crystal & symmetry & method & remark & cell volume per atom [A^3/atom] & measured \\
\hline
TiCrSb$_{2}$ & P$\bar{3}$m1 & PBEsol & - & 20.2 & - \\
anosovite-type Ta$_{3}$N$_{5}$ & - & MACE-MPA-0 (machine-learned potential) & - & 12.9 & volume 12.82 Å³/atom (diffraction) \\
CoCuAl$_{4}$ & P4/mmm & PET-OMat-S (machine-learned potential) & - & 15.7 & - \\
ScYAlN$_{3}$ & Cc & r2SCAN & - & 13.7 & - \\
NiCuIn$_{2}$ & P4/mmm & SevenNet-0 (machine-learned potential) & - & 16.3 & - \\
SnPS$_{3}$ & R$\bar{3}$ & rev-vdW-DF2 & - & 24.0 & SnPS3 (P21/c): volume 22.66 Å³/atom (diffraction) \\
HfZrCN & P4/mmm & PBEsol & - & 12.0 & - \\
Al$_{6}$P$_{2}$Sb$_{3}$As & Cm & PET-OMAD-S (machine-learned potential) & - & 24.8 & - \\
Mg4SSeTe2 & Pm & PET-OMat-S (machine-learned potential) & - & 29.4 & - \\
Li3Bi & Immm & r2SCAN & - & 18.8 & - \\
GeO2 & I41/amd & SevenNet-0 (machine-learned potential) & - & 21.3 & GeO2 (P42/mnm): volume 9.22 Å³/atom (diffraction) \\
Ta$_{4}$CN$_{3}$ & Fmm2 & PBEsol & - & 10.8 & - \\
ordered In$_{0.5}$Al$_{0.5}$P$_{0.5}$As$_{0.5}$ & Pmm2 & r2SCAN & - & 24.2 & - \\
OsSb$_{2}$ & Pnnm & PBEsol & - & 21.3 & volume 21.24 Å³/atom (298 K, diffraction) \\
BiGeSbTe4 & R3m, #160 & r2SCAN+rVV10 & - & 31.8 & - \\
ordered Zr$_{0.5}$Ti$_{0.5}$O$_{2}$ & Pmn2$_{1}$ & PBE & - & 19.3 & - \\
CuAl2-type Zr$_{2}$Ni & - & PBE & - & 18.5 & volume 18.47 Å³/atom (diffraction) \\
Ca$_{2}$CrMoO$_{8}$ & I$\bar{4}$m2 & r2SCAN & doubtful & 14.4 & - \\
Ga5N2PSb2 & Cm & PBE & - & 19.6 & - \\
ordered Hf$_{0.5}$Ti$_{0.5}$O$_{2}$ & P2$_{1}$ & MACE-MPA-0+D3(BJ) (machine-learned potential) & - & 10.6 & - \\
wurtzite ZnSe & - & PBEsol & - & 22.3 & volume 22.39 Å³/atom (diffraction) \\
NbWCr$_{2}$N$_{2}$ & P4/nmm & SevenNet-l3i5 (machine-learned potential) & - & 11.1 & - \\
ordered AcOBr$_{0.5}$Cl$_{0.5}$ & P4mm & LDA & - & 21.1 & - \\
berndtite (SnS$_{2}$) & P$\bar{3}$m1 & PBE+D3(BJ) & - & 22.4 & - \\